Simulation summary

compound  symmetry  case  functional  remark  result  lab value
strontium calcium oxide (SrCaO<sub>4</sub>)  P2/c, monoclinic  -  DFT (PBEsol)  without LO-TO splitting  highest phonon wavenumber at q = 0 (without LO–TO splitting) 886 cm^-1  -
BNbO4  F-43m  +2% biaxial strain in the (001) plane  r2SCAN+D3(BJ)  -  strain-induced change in total energy 5.366 meV/atom; half-trace of the in-plane stress tensor (compression negative) 2.366 GPa  -
Cd4SnTe5  Immm  -  DFT (PBEsol)  -  mean density of states in a window of roughly ±0.2 eV centred on E<sub>F</sub> 0.182 states/eV per atom; arithmetic mean of the Voigt and Reuss shear moduli 26.72 GPa; VRH Young's modulus 68.99 GPa; ν (Hill average) 0.291; longitudinal sound velocity v<sub>l</sub> (polycrystalline) 3.534 km s⁻¹; transverse acoustic velocity v<sub>T</sub> in polycrystalline form 1.919 km s⁻¹  -
tungsten vanadium carbide (W<sub>3</sub>VC<sub>4</sub>)  Cmm2, orthorhombic  -  r2SCAN meta-GGA  -  electrical resistivity at 300 K 20.8 μΩ-cm  -
1T-NbTe2  P-3m1  -  vdW-DF-cx  -  cell volume per atom 26.2 Å3/atom  NbTe2 (C2/m): volume = 26.20 Å³/atom (diffraction)
titanium indium nitride (TiIn<sub>3</sub>N<sub>4</sub>)  Pm, monoclinic  -  PET-OMAD-S (machine-learned potential)  -  K<sub>0</sub> 133 GPa  -
rubidium iridium selenide (RbIrSe<sub>2</sub>)  P-3m1, trigonal  -  DFT (PBEsol)  -  Debye temperature Θ<sub>D</sub> from the average sound velocity 244.1 K  -
cadmium titanium oxide (CdTi<sub>2</sub>O<sub>5</sub>)  Cmcm, orthorhombic  -  optB86b-vdW  doubtful: it includes the strain energy of another functional's geometry  ΔE<sub>f</sub> -2.67 eV atom⁻¹  -
BeCu<sub>2</sub>SnSe<sub>2</sub>S<sub>2</sub>  C2, monoclinic  -  DFT (PBEsol)  -  arithmetic mean of the Voigt and Reuss shear moduli 32.74 GPa; VRH Young's modulus 86.03 GPa; maximum zone-centre vibrational frequency of the computational cell 506.4 cm^-1; E<sub>mix</sub> (ref. BeCu<sub>2</sub>SnSe<sub>4</sub> and BeCu<sub>2</sub>SnS<sub>4</sub>, both I-4) 6.964 meV/atom; ν (Hill average) 0.314; longitudinal sound velocity v<sub>l</sub> (polycrystalline) 4.871 km s⁻¹  -
Al<sub>7</sub>As<sub>4</sub>Sb<sub>3</sub>  R3m, rhombohedral  -  DFT-LDA  doubtful: it includes the strain energy of another functional's geometry  ΔE<sub>f</sub> -0.33 eV atom⁻¹  -
Si<sub>2</sub>CGe  Fmm2, orthorhombic  -  r2SCAN+D3(BJ)  -  mean density of states in a window of roughly ±0.2 eV centred on E<sub>F</sub> 0.036 states/eV per atom  -
Au5Pb  R32  -  OFR2  -  mean density of states in a window of roughly ±0.2 eV centred on E<sub>F</sub> 0.285 states/eV per atom  -
TiAu<sub>4</sub>Al intermetallic  Cmmm, orthorhombic  -  HSEsol  -  mean density of states in a window of roughly ±0.2 eV centred on E<sub>F</sub> 0.162 states/eV per atom; arithmetic mean of the Voigt and Reuss shear moduli 52.61 GPa; VRH Young's modulus 143.8 GPa; ν (Hill average) 0.366; longitudinal sound velocity v<sub>l</sub> (polycrystalline) 4.096 km s⁻¹; transverse acoustic velocity v<sub>T</sub> in polycrystalline form 1.882 km s⁻¹  -
Cd2Si2PSb3  C2  -  vdW-DF-cx  doubtful: it includes the strain energy of another functional's geometry  ΔE<sub>f</sub> 0.06 eV atom⁻¹  -
bismuth tungsten oxide (Bi<sub>2</sub>WO<sub>6</sub>)  Aea2, orthorhombic  -  PET-OMat-S (machine-learned potential)  -  cell volume per atom 14.4 Å3/atom  Bi2WO6 (Pca21): volume = 13.53 Å³/atom (296 K, diffraction)
LiBSiS<sub>4</sub>  I-4, tetragonal  -  LAK  doubtful: it includes the strain energy of another functional's geometry  ΔE<sub>f</sub> -0.89 eV atom⁻¹  -